Computed values

Compound, Symmetry, Case, Method, Mean atomic volume [Å3/atom], experiment
W2Nb2C3, No. 139, -, PET-OMat-S (machine-learned potential), 12.2, -
Co2NiAl, No. 12, -, PET-OMat-S (machine-learned potential), 11.4, -
Cd3SSe2, P3m1, -, DFT-PBEsol, 26.8, -
CdSiN2, No. 160, at 8 GPa, MACE-MPA-0 (machine-learned potential), 11.9, -
CoZnAsBr, No. 160, +1.2% biaxial strain in the (0001) plane, DFT-PBEsol, 19.8, -
TaSiCSn, Pmm2, at 10 GPa, PET-OMat-S (machine-learned potential), 15.9, -
BaSnF6, No. 148, -, DFT-PBE, 23.2, -
Re3O4, R-3m, at 9 GPa, DFT-PBEsol, 10.1, -
CuIn3As2Se2, No. 115, +1.5% uniaxial strain along [110], PET-MAD-S 1.6 (machine-learned potential), 26.5, -
bcc Ta, -, -, DFT-PBEsol, 17.7, volume = 18.01 Å³/atom (diffraction)
Ga2AlN3, No. 71, -, DFT-PBEsol, 9.0, -
HfSnO4, No. 65, -0.75% biaxial strain in the (001) plane, PET-OMat-S (machine-learned potential), 12.6, -
RuCuAl2, No. 123, -1% biaxial strain in the (100) plane, PET-OMat-S (machine-learned potential), 13.3, -
rock-salt NaBr, -, +4.5% biaxial strain in the (001) plane, r2SCAN+D4, 27.4, unstrained NaBr (Fm-3m): volume = 26.64 Å³/atom (diffraction)
211 MAX phase Zr2AlC, -, -0.5% uniaxial strain along [0001], SevenNet-0 (machine-learned potential), 17.6, -
HfTa3Se8, No. 121, -, MACE-MPA-0 (machine-learned potential), 22.3, -